Task: estimate the CAM-B3LYP result for AgBiF4 (space group I41/amd) (+0.8% biaxial strain in the (001) plane).
Answer: calculated minimum direct band gap 8.162 eV, strain energy 0.716 meV per atom and average in-plane stress (σxx + σyy)/2 (tensile > 0) 0.926 GPa

Task: estimate the r²SCAN+D4 result for CdSe₃TeZn₃ (space group #156) (+1.5% strain along [112̄0], no Poisson relaxation).
Answer: calculated minimum direct band gap 0.248 eV

Q: What does hybrid DFT (HSE06) give for w-boron arsenide?
A: The calculated minimum direct band gap is 2.984 eV.
Experimentally, BAs (zinc blende, F-43m) has a smallest direct gap of 4.12 eV (300 K, spectroscopic ellipsometry).

Task: estimate the r²SCANh result for Ge₂N₄Sn (space group #74) (+1% (010) biaxial strain).
Answer: calculated minimum direct band gap 1.841 eV

Task: estimate the DD-RSH-CAM result for InAlTe3 (space group P21/m).
Answer: calculated minimum direct band gap 1.486 eV

Task: estimate the hybrid DFT (HSE06) result for CdKO₄P (space group #82).
Answer: calculated minimum direct band gap 5.323 eV

Task: estimate the SOGGA result for strontium lutetium oxide (space group #227).
Answer: calculated minimum direct band gap 3.290 eV

Q: What does DFT (LDA) give for Al₃As₂Sb (space group #119)?
A: The calculated minimum direct band gap is 1.171 eV.

Q: What does DD-r²SCANH give for CsH₄N₂Rb (space group #6) (-3% (001) biaxial strain)?
A: The calculated minimum direct band gap is 5.241 eV.

Task: estimate the HSEsol result for roquesite (copper indium sulfide) (-3% (001) biaxial strain).
Answer: calculated minimum direct band gap 1.069 eV
As measured, unstrained CuInS2 (chalcopyrite, I-42d) has a band gap of 1.53 eV (300 K).

Task: estimate the DFT (LDA) result for YWN3 (space group R3c) (at 2.5 GPa).
Answer: calculated minimum direct band gap 1.611 eV

Q: What does mBJ give for t-zirconia (+1% (100) biaxial strain)?
A: The calculated minimum direct band gap is 5.023 eV.
As measured, ZrO2 (tetragonal, P42/nmc) has a smallest direct gap of 5.87 eV (film, nanostructure, 5 nm layers in Al2O3 nanolaminate, Al2O3 absorption subtracted, optical transmission and reflection).